Calculated properties

Q: What does SevenNet-0 (machine-learned potential) give for Y2Sc6AlInN10 [Pm]?
A: The Hill shear modulus is 90.79 GPa, the Hill Young's modulus E_H is 235.7 GPa, the maximum phonon frequency at Γ (simulation cell) is 668.7 1/cm and the E_mix (ref. YSc3InN5 and YSc3AlN5, both R3m) is 1.344 meV per atom.

Q: What does CHGNet 0.3.0 (machine-learned potential) give for Mg3CdO4 [Pm-3m]?
A: The Hill shear modulus is 48.38 GPa, the Hill Young's modulus E_H is 129.5 GPa, the E_mix (ref. CdO and MgO, both Fm-3m) is 130.7 meV per atom, the Poisson's ratio (Voigt–Reuss–Hill average) is 0.338, the v_L (polycrystal) is 6.474 km/s and the transverse sound velocity v_t of the polycrystalline aggregate is 3.203 km/s.

Task: estimate the PET-MAD-S 1.6+D3(BJ) (machine-learned potential) result for SnZrZn4SiGeN8 [P1].
Answer: Hill shear modulus 79.16 GPa, Hill Young's modulus E_H 205.3 GPa, maximum phonon frequency at Γ (simulation cell) 818.5 1/cm, E_mix (ref. Zn4Sn2SiGeN8 and Zn4Zr2SiGeN8, both P1) 0.037 meV per atom, Poisson's ratio (Voigt–Reuss–Hill average) 0.297 and v_L (polycrystal) 6.800 km/s

Task: estimate the PET-OMat-S (machine-learned potential) result for V2CrTa3C6 [P-6].
Answer: Hill shear modulus 103.5 GPa, Hill Young's modulus E_H 275.0 GPa, c11 364.1 GPa, c12 238.8 GPa, c13 160.3 GPa and c33 574.3 GPa

Q: What does r2SCAN+SOC give for TiSiO4 [C2]?
A: The Hill shear modulus is 16.12 GPa, the Hill Young's modulus E_H is 34.69 GPa, the Poisson's ratio (Voigt–Reuss–Hill average) is 0.076, the v_L (polycrystal) is 3.984 km/s, the transverse sound velocity v_t of the polycrystalline aggregate is 2.698 km/s and the θ_D from elastic constants is 337.6 K.

Q: What does DFT-PBEsol give for ZnMgRb2H6 [Fm-3m]?
A: The Hill shear modulus is 32.40 GPa, the Hill Young's modulus E_H is 77.30 GPa, the maximum phonon frequency at Γ (simulation cell) is 1226 1/cm and the E_mix (ref. RbMgH3 and RbZnH3, both Pm-3m) is 9.280 meV per atom.

Q: What does optB88-vdW give for AlN [F-43m]?
A: The Hill shear modulus is 122.4 GPa, the Hill Young's modulus E_H is 302.8 GPa, the c11 is 282.1 GPa, the c12 is 146.4 GPa, the c44 is 181.8 GPa and the Poisson's ratio (Voigt–Reuss–Hill average) is 0.237.
In the lab, AlN (P63mc) shows a shear modulus of 135 GPa (isotropic average of measured elastic constants), a Young's modulus of 310 GPa (ceramic, 99.8% pure) and a Poisson's ratio of 0.25 (ceramic, 298 K).

Task: estimate the MACE-MPA-0 (machine-learned potential) result for Sn6MgZnO8 [P1].
Answer: Hill shear modulus 13.08 GPa, Hill Young's modulus E_H 33.71 GPa, maximum phonon frequency at Γ (simulation cell) 510.6 1/cm, E_mix (ref. Sn3ZnO4 and Sn3MgO4, both P-1) -0.231 meV per atom, Poisson's ratio (Voigt–Reuss–Hill average) 0.288 and v_L (polycrystal) 2.952 km/s

Q: What does GFN1-xTB (tight binding) give for Sc2InGa3Al6P12 [P1]?
A: The Hill shear modulus is 27.47 GPa, the Hill Young's modulus E_H is 72.86 GPa, the maximum phonon frequency at Γ (simulation cell) is 452.2 1/cm and the E_mix (ref. InGaAl2P4 and ScGaAl2P4, both Pm) is -70.82 meV per atom.

Q: What does SevenNet-0+D3(BJ) (machine-learned potential) give for In2SeS [P-3m1]?
A: The Hill shear modulus is 14.03 GPa, the Hill Young's modulus E_H is 37.21 GPa, the c11 is 73.53 GPa, the c12 is 35.47 GPa, the c13 is 16.85 GPa and the c33 is 49.11 GPa.

Q: What does SevenNet-0 (machine-learned potential) give for Sn2Si3Ge5 [P3m1]?
A: The Hill shear modulus is 15.79 GPa, the Hill Young's modulus E_H is 43.33 GPa, the c11 is 78.13 GPa, the c12 is 43.20 GPa, the c13 is 41.86 GPa and the c33 is 99.73 GPa.

Q: What does PET-OMat-S (machine-learned potential) give for Co2ZnCd2MgO6 [Cm]?
A: The Hill shear modulus is 28.68 GPa, the Hill Young's modulus E_H is 79.15 GPa, the maximum phonon frequency at Γ (simulation cell) is 542.0 1/cm and the E_mix (ref. MgCd2Zn3O6 and MgCd2Co3O6, both Cm) is -0.162 meV per atom.